r²SCAN+U predicts that Fe$_5$SiO$_8$ (R3m, rhombohedral) has a maximum local moment m$_{max}$ of 3.87 Bohr magnetons, a μ$_{0M}$ of 0.96 T and a ferromagnetic stabilization energy relative to the lowest competing magnetic order of -129 meV per magnetic atom. DFT-r2SCAN predicts that Fe$_3$Pt$_4$Cu (P4/mmm, tetragonal) has a maximum local moment m$_{max}$ of 3.31 Bohr magnetons, a μ$_{0M}$ of 1.15 T, an absolute DOS spin polarization at E$_F$ of 50 % and a ferromagnetic stabilization energy relative to the lowest competing magnetic order of 6 meV per magnetic atom. r²SCAN+U+rVV10 gives K$_3$CoI$_5$ (Pnma, orthorhombic) a maximum local moment m$_{max}$ of 2.56 Bohr magnetons, a μ$_{0M}$ of 0.00 T and a ferromagnetic stabilization energy relative to the lowest competing magnetic order of -3 meV per magnetic atom. r²SCAN+U+rVV10 gives NbVCl$_6$ (P2/m, monoclinic) a maximum local moment m$_{max}$ of 2.11 Bohr magnetons, a μ$_{0M}$ of 0.00 T and a ferromagnetic stabilization energy relative to the lowest competing magnetic order of -3 meV per magnetic atom. r²SCAN+U gives Na2LiCu(CO3)(PO4) (P21/m) a maximum local moment m$_{max}$ of 0.72 Bohr magnetons, a μ$_{0M}$ of 0.00 T and a ferromagnetic stabilization energy relative to the lowest competing magnetic order of -7 meV per magnetic atom. DFT-r2SCAN gives Co$_5$Al (P-62m, hexagonal) a maximum local moment m$_{max}$ of 1.85 Bohr magnetons, a μ$_{0M}$ of 1.48 T, an absolute DOS spin polarization at E$_F$ of 47 % and a ferromagnetic stabilization energy relative to the lowest competing magnetic order of 103 meV per magnetic atom. r²SCAN+D4 gives MoBr2Cl2 (Immm) a maximum local moment m$_{max}$ of 0.74 Bohr magnetons, a μ$_{0M}$ of 0.09 T and a ferromagnetic stabilization energy relative to the lowest competing magnetic order of 8 meV per magnetic atom. DFT-r2SCAN predicts that Nb$_3$Fe$_8$Al (P3m1, trigonal) (remark: the magnetic order is undecided) has a maximum local moment m$_{max}$ of 2.53 Bohr magnetons, a μ$_{0M}$ of 1.17 T, an absolute DOS spin polarization at E$_F$ of 29 % and a ferromagnetic stabilization energy relative to the lowest competing magnetic order of 2 meV per magnetic atom. r²SCAN+U predicts that Pt$_2$V$_8$O$_{15}$ (C2/c, monoclinic) has a maximum local moment m$_{max}$ of 1.52 Bohr magnetons, a μ$_{0M}$ of 0.61 T and a ferromagnetic stabilization energy relative to the lowest competing magnetic order of 5 meV per magnetic atom. DFT-r2SCAN predicts that Fe$_2$CoAl$_4$ (I4/mmm, tetragonal) (remark: the magnetic order is undecided) has a maximum local moment m$_{max}$ of 0.65 Bohr magnetons, a μ$_{0M}$ of 0.00 T, an absolute DOS spin polarization at E$_F$ of 0.00 % and a ferromagnetic stabilization energy relative to the lowest competing magnetic order of -2 meV per magnetic atom. r²SCAN+U predicts that Sr$_2$Mn$_2$O$_5$ (Pbam, orthorhombic) has a maximum local moment m$_{max}$ of 3.19 Bohr magnetons, a μ$_{0M}$ of 0.00 T and a ferromagnetic stabilization energy relative to the lowest competing magnetic order of -44 meV per magnetic atom. When Sr2Mn2O5 (Pbam) is measured, the ordered moment is 3.44 μB (for Mn, at 20 K, by neutron diffraction, on a powder). DFT-r2SCAN predicts that ErMnSi (Pnma) (remark: 4f moments left out) has a maximum local moment m$_{max}$ of 3.56 Bohr magnetons, a μ$_{0M}$ of 0.00 T, an absolute DOS spin polarization at E$_F$ of 0.00 % and a ferromagnetic stabilization energy relative to the lowest competing magnetic order of -129 meV per magnetic atom. r²SCAN+U gives Co$_3$(C$_2$O$_4$)(SeO$_3$)$_2$ (C2/m, monoclinic) a maximum local moment m$_{max}$ of 2.62 Bohr magnetons, a μ$_{0M}$ of 0.00 T and a ferromagnetic stabilization energy relative to the lowest competing magnetic order of -11 meV per magnetic atom. DFT-r2SCAN gives Fe$_3$Ni (Cmmm, orthorhombic) a maximum local moment m$_{max}$ of 2.86 Bohr magnetons, a μ$_{0M}$ of 2.24 T, an absolute DOS spin polarization at E$_F$ of 63 % and a ferromagnetic stabilization energy relative to the lowest competing magnetic order of 42 meV per magnetic atom. DFT-r2SCAN gives Er$_3$Fe$_2$Si$_3$ (Cmcm, orthorhombic) (remark: 4f moments left out) a maximum local moment m$_{max}$ of 2.23 Bohr magnetons, a μ$_{0M}$ of 0.00 T, an absolute DOS spin polarization at E$_F$ of 0.00 % and a ferromagnetic stabilization energy relative to the lowest competing magnetic order of -62 meV per magnetic atom. r²SCAN+U+rVV10 predicts that chalcophanite (ZnMn$_3$O$_7$·3H$_2$O) (remark: the magnetic order is undecided) has a maximum local moment m$_{max}$ of 2.61 Bohr magnetons, a μ$_{0M}$ of 0.63 T and a ferromagnetic stabilization energy relative to the lowest competing magnetic order of 0.0 meV per magnetic atom. DFT-r2SCAN predicts that Ag6MnF12 (R-3) has a maximum local moment m$_{max}$ of 2.51 Bohr magnetons, a μ$_{0M}$ of 0.04 T, an absolute DOS spin polarization at E$_F$ of 100 % and a ferromagnetic stabilization energy relative to the lowest competing magnetic order of 38 meV per magnetic atom. r²SCAN+U predicts that Sc$_7$V$_9$O$_{24}$ (P1, triclinic) (remark: the magnetic order is undecided) has a maximum local moment m$_{max}$ of 1.57 Bohr magnetons, a μ$_{0M}$ of 0.47 T and a ferromagnetic stabilization energy relative to the lowest competing magnetic order of 0.0 meV per magnetic atom. r²SCAN+U gives Y$_5$Mo$_2$O$_{12}$ (C2, monoclinic) a maximum local moment m$_{max}$ of 0.71 Bohr magnetons, a μ$_{0M}$ of 0.05 T and a ferromagnetic stabilization energy relative to the lowest competing magnetic order of 116 meV per magnetic atom. DFT-r2SCAN predicts that FeBeB (Pnma) has a maximum local moment m$_{max}$ of 1.23 Bohr magnetons, a μ$_{0M}$ of 0.00 T, an absolute DOS spin polarization at E$_F$ of 0.00 % and a ferromagnetic stabilization energy relative to the lowest competing magnetic order of -51 meV per magnetic atom. DFT-r2SCAN gives FeIrO$_4$ (Cmmm, orthorhombic) a maximum local moment m$_{max}$ of 3.72 Bohr magnetons, a μ$_{0M}$ of 0.58 T, an absolute DOS spin polarization at E$_F$ of 29 % and a ferromagnetic stabilization energy relative to the lowest competing magnetic order of 5 meV per magnetic atom. DFT-r2SCAN gives HfFeAl (Cmcm, orthorhombic) a maximum local moment m$_{max}$ of 2.40 Bohr magnetons, a μ$_{0M}$ of 0.36 T, an absolute DOS spin polarization at E$_F$ of 5 % and a ferromagnetic stabilization energy relative to the lowest competing magnetic order of 6 meV per magnetic atom. DFT-r2SCAN predicts that hexagonal B2CrIr2Ti (#189) (remark: the magnetic order is undecided) has a maximum local moment m$_{max}$ of 1.93 Bohr magnetons, a μ$_{0M}$ of 0.12 T, an absolute DOS spin polarization at E$_F$ of 20 % and a ferromagnetic stabilization energy relative to the lowest competing magnetic order of -88 meV per magnetic atom. As measured, B2CrIr2Ti (phase not stated) has a saturation moment per atom of 0.0083 μB (2 K, at 5 T). DFT-r2SCAN gives Fe5Ga (Cmmm) a maximum local moment m$_{max}$ of 2.82 Bohr magnetons, a μ$_{0M}$ of 2.11 T, an absolute DOS spin polarization at E$_F$ of 34 % and a ferromagnetic stabilization energy relative to the lowest competing magnetic order of 82 meV per magnetic atom.